Calculated properties

Within MACE-MPA-0 (machine-learned potential), ordered In1.5Al0.5O3 [R3] (+1.2% biaxial strain in the (10-10) plane) is found to have a mean atomic volume of 12.1 A^3/atom.
Within DFT-PBE, Mn2 Pb1 Sr2 [Pbam] is found to have a mean atomic volume of 28.7 A^3/atom.
Bi1 Fe1 La1 O6 Sc1 [R3] was studied in DFT-PBEsol, where its E_f equals -2.43 eV per atom.
Within DFT-PBEsol, Cu1 Fe1 Re2 [Pmm2] is found to have a DOS within ~0.2 eV of EF of 0.771 states/eV per atom, an average Fermi velocity of 3.613 10⁵ m/s, a spin polarisation near the Fermi level of -5.02 % and a maximum site-projected spin moment of 1.624 Bohr magnetons.
Within DFT (LDA), ordered Ta0.5Nb0.5C [P-6m2] (-0.8% biaxial strain in the (0001) plane) is found to have an a-axis length of 3.632 angstrom, a lattice constant c of 4.376 angstrom, a density ρ of 9.892 g/cm3, an average nearest-neighbour interatomic distance of 2.097 angstrom, a min. C–1NN distance of 2.097 angstrom and a longest center-to-vertex distance in the C coordination polyhedron of 2.188 angstrom.
Within GW (G0W0 from PBE), zinc-blende InP [F-43m] is found to have a calculated bandgap energy of 0.90 eV. Measurements on it find a band gap of 1.34 eV (298 K).
Within SCAN, Ca1 Li1 Mg2 [P4/mmm] (+2.4% biaxial strain in the (001) plane) is found to have a mean atomic volume of 26.6 A^3/atom.
As1 In6 P5 [C222] was studied in DFT-r2SCAN, where its a-axis length equals 5.939 angstrom, its cell parameter along the b axis equals 17.82 angstrom, its lattice constant c equals 5.940 angstrom, its density ρ equals 4.855 g/cm3 and its average nearest-neighbour interatomic distance equals 2.565 angstrom.
Within DFT-PBEsol, TaNbAsP [Imm2] (-1.2% biaxial strain in the (010) plane) is found to have a DOS within ~0.2 eV of EF of 0.145 states/eV per atom, an energy difference ΔE with respect to the unstrained lattice of 4.323 meV atom⁻¹ and an average of the two in-plane principal stresses (tension taken as positive) of -3.492 GPa.
Within DFT (LDA), Al8 Co6 Cu1 Pt1 [Pmmm] is found to have a density ρ of 7.419 g/cm3, an average nearest-neighbour interatomic distance of 2.445 angstrom, an a-axis length of 2.790 angstrom, a cell parameter along the b axis of 5.573 angstrom, a lattice constant c of 11.92 angstrom and an avg. NN distance at the Co site (8 neighbors) of 2.428 angstrom.
Within EAM (force field), Co3 Fe1 Ni3 Pt1 [Pmm2] (+2.4% uniaxial strain along [010]) is found to have an energy difference ΔE with respect to the unstrained lattice of 4.885 meV atom⁻¹ and a uniaxial stress σ (positive in tension) of 5.685 GPa.
Within MACE-MPA-0 (machine-learned potential), BiPb2NbO6 [Pmm2] is found to have a mean atomic volume of 18.0 A^3/atom.
ordered TiS0.5Se1.5 [P3m1] was studied in r2SCAN+D3(BJ)+SOC, where its DOS within ~0.2 eV of EF equals 0.227 states/eV per atom.
Within DFT-PBE, O5 Sn1 W1 [Pmc2_1] (+3% biaxial strain in the (100) plane, other dimensions held) is found to have an energy difference ΔE with respect to the unstrained lattice of 9.606 meV atom⁻¹ and an average of the two in-plane principal stresses (tension taken as positive) of 2.900 GPa.
Al1 Cd2 In1 O5 [P6_3/mmc] was studied in DFT-PBEsol, where its calculated bandgap energy equals 0.24 eV.
zinc-blende CdTe [F-43m] was studied in PET-OMAD-S (machine-learned potential), where its E_f equals -0.38 eV per atom. Experimentally, CdTe (F-43m) has a formation enthalpy of -100 kJ/mol (zincblende).
Within PET-OMat-S+D3(BJ) (machine-learned potential), RbNiCl3 [P63/mmc] (+1% uniaxial strain along [0001]) is found to have a mean atomic volume of 24.2 A^3/atom. Experiment gives unstrained RbNiCl3 (P63/mmc) a volume of 24.74 Å³/atom (diffraction).
chalcopyrite CdSnSb2 (-0.75% biaxial strain in the (001) plane) was studied in DFT-r2SCAN, where its mean atomic volume equals 34.8 A^3/atom.
Within DFT-r2SCAN, SnGe [P3m1] is found to have an E_f of 0.09 eV per atom.
Within SevenNet-0 (machine-learned potential), Hf1 N3 Zr2 [C2/m] is found to have an E_f of -1.74 eV per atom.
Cu2 Ga1 In1 S4 [I-4] was studied in DFT-PBE (remark: doubtful: the gap is so narrow that the bands may be inverted), where its harmonic mean of the directional hole effective masses equals 0.208 m_e.
Within PET-MAD-S 1.6+D3(BJ) (machine-learned potential), cassiterite (SnO2) (+0.75% biaxial strain in the (110) plane) is found to have an energy difference ΔE with respect to the unstrained lattice of 2.129 meV atom⁻¹ and an average of the two in-plane principal stresses (tension taken as positive) of 3.822 GPa.
Bi1 Li1 O12 V4 [P-1] (at 7.5 GPa) was studied in DFT-PBEsol (remark: doubtful), where its electron band mass equals 1.87 m_e.
cubic PbTiO3 [Pm-3m] (started as Pm-3m) was studied in DFT-HSE06, where its calculated bandgap energy equals 2.65 eV.
Within r2SCAN+D3(BJ), ordered Ge0.5Si0.5O2 [C2/m] (at 1.5 GPa) is found to have a calculated bandgap energy of 3.80 eV.
Within WC, C4 Cr1 Mo1 W2 [Cm] is found to have a mean atomic volume of 9.9 A^3/atom.
Al1 Ga1 O6 Sc2 [R3] was studied in PBE0, where its calculated bandgap energy equals 7.34 eV.
Within GFN1-xTB (tight binding), ordered W0.25Mo0.75S2 [Pmm2] (remark: doubtful: it relaxed to a cell whose proportions differ from the given one's by over 8%) is found to have a mean atomic volume of 17.6 A^3/atom.
Ge1 Sb1 Sc1 Te4 [Cmme] (-0.8% biaxial strain in the (001) plane) was studied in DFT-PBE, where its longest center-to-vertex distance in the Sc coordination polyhedron equals 2.978 angstrom and its εzz (z normal to the (001) plane) equals 0.590 %.
Within SevenNet-l3i5 (machine-learned potential), Cr1 N2 Na1 [I-42d] (-1.6% biaxial strain in the (001) plane) is found to have a mean atomic volume of 13.4 A^3/atom.
CdZn5Sb4 [P-42m] was studied in DFT-PBEsol, where its mean atomic volume equals 25.3 A^3/atom.
Within DFT-PBE, Ga2 In1 O6 Y1 [R3] (+3% biaxial strain in the (10-10) plane, other dimensions held) is found to have an energy difference ΔE with respect to the unstrained lattice of 20.82 meV atom⁻¹ and an average of the two in-plane principal stresses (tension taken as positive) of 8.874 GPa.